DFT (r2SCAN) predicts that monoclinic tungsten(VI) oxide (P21/c) (ε_[100] = -3%, uniaxial) (remark: without LO-TO splitting) has a highest-frequency Γ mode without LO–TO splitting of 1072 cm^-1. HSE12s gives Ca2PtPd (P4/mmm) (remark: without LO-TO splitting) a highest-frequency Γ mode without LO–TO splitting of 282 cm^-1. DFT (r2SCAN) predicts that titanium disulfide (Pca21) (same cell size and shape as HfS2) (remark: without LO-TO splitting) has a highest-frequency Γ mode without LO–TO splitting of 361 cm^-1. HISS gives MgCd2S2Te (P3m1) (remark: without LO-TO splitting) a highest-frequency Γ mode without LO–TO splitting of 316 cm^-1. DFT-PBEsol gives HfTi2C (Cmmm) (remark: without LO-TO splitting) a highest-frequency Γ mode without LO–TO splitting of 657 cm^-1. hybrid DFT (HSE06) gives C11b Cr2Al (I4/mmm) (biaxial ε_∥ = +1.6%, (110) plane) (remark: without LO-TO splitting) a highest-frequency Γ mode without LO–TO splitting of 430 cm^-1. DFT-PBEsol predicts that HgSbO2I (P21/m) (remark: without LO-TO splitting) has a highest-frequency Γ mode without LO–TO splitting of 553 cm^-1. optB88-vdW gives Ge2SSe (I41/amd) (remark: without LO-TO splitting) a highest-frequency Γ mode without LO–TO splitting of 175 cm^-1. EAM (force field) predicts that Cu2Al3 (P-3m1) (ε_[11-20] = -1%, uniaxial) (remark: without LO-TO splitting) has a highest-frequency Γ mode without LO–TO splitting of 412 cm^-1. PET-MAD-S 1.6 (machine-learned potential) gives CuAgGeS2Te (Cm) (-1.5% biaxial strain in the (010) plane) (remark: without LO-TO splitting) a highest-frequency Γ mode without LO–TO splitting of 370 cm^-1. HSEsol predicts that ZnCo2In (P4/mmm) (remark: without LO-TO splitting) has a highest-frequency Γ mode without LO–TO splitting of 292 cm^-1. DFT (r2SCAN) gives Sc3Se2S2 (C2/m) (+2% biaxial strain in the (001) plane) (remark: without LO-TO splitting) a highest-frequency Γ mode without LO–TO splitting of 300 cm^-1. DFT-PBEsol gives NaAgCdGeSe4 (I-4) (remark: without LO-TO splitting) a highest-frequency Γ mode without LO–TO splitting of 270 cm^-1. DFT-PBEsol gives TaNb3C4 (Pm-3m) (remark: without LO-TO splitting) a highest-frequency Γ mode without LO–TO splitting of 603 cm^-1. DFT (r2SCAN) gives In2TaNbO8 (P2) (remark: without LO-TO splitting) a highest-frequency Γ mode without LO–TO splitting of 815 cm^-1. HSE12s predicts that CuSn2GaO4 (C2/m) (ε_[001] = +1%, uniaxial) (remark: without LO-TO splitting) has a highest-frequency Γ mode without LO–TO splitting of 666 cm^-1. SevenNet-0 (machine-learned potential) predicts that defect chalcopyrite manganese thiogallate (biaxial ε_∥ = -1.5%, (001) plane) (remark: without LO-TO splitting) has a highest-frequency Γ mode without LO–TO splitting of 316 cm^-1. CHGNet 0.3.0+D3(BJ) (machine-learned potential) predicts that chalcopyrite copper gallium diselenide (I-42d) (uniaxial strain ∥ [100]: +1.6%, transverse dimensions constant) (remark: without LO-TO splitting) has a highest-frequency Γ mode without LO–TO splitting of 190 cm^-1. Measurements on unstrained CuGaSe2 (I-42d) find a highest zone-centre phonon of 257 cm⁻¹ (polarised infrared reflectivity). DFT-PBEsol gives Ba2Pd3Ga (Pmm2) (remark: without LO-TO splitting) a highest-frequency Γ mode without LO–TO splitting of 211 cm^-1. GFN1-xTB (tight binding) gives ramsdellite-type titanium dioxide (remark: without LO-TO splitting) a highest-frequency Γ mode without LO–TO splitting of 741 cm^-1. As measured, TiO2 (rutile, P42/mnm) has a highest zone-centre phonon of 826 cm⁻¹ (single crystal, B2g mode). hybrid DFT (HSE06) predicts that BeGaAlTe4 (I-4) (biaxial ε_∥ = +0.8%, (001) plane) (remark: without LO-TO splitting) has a highest-frequency Γ mode without LO–TO splitting of 452 cm^-1. DFT-PBEsol gives TaZnGe2 (P4/nmm) (remark: without LO-TO splitting) a highest-frequency Γ mode without LO–TO splitting of 240 cm^-1. PET-MAD-S 1.6 (machine-learned potential) gives TiVWSi6 (Fmm2) (remark: without LO-TO splitting) a highest-frequency Γ mode without LO–TO splitting of 414 cm^-1. SevenNet-l3i5 (machine-learned potential) predicts that InPO2 (R-3m) (remark: doubtful: it relaxed to a cell whose proportions differ from the given one's by over 8%; without LO-TO splitting) has a highest-frequency Γ mode without LO–TO splitting of 666 cm^-1.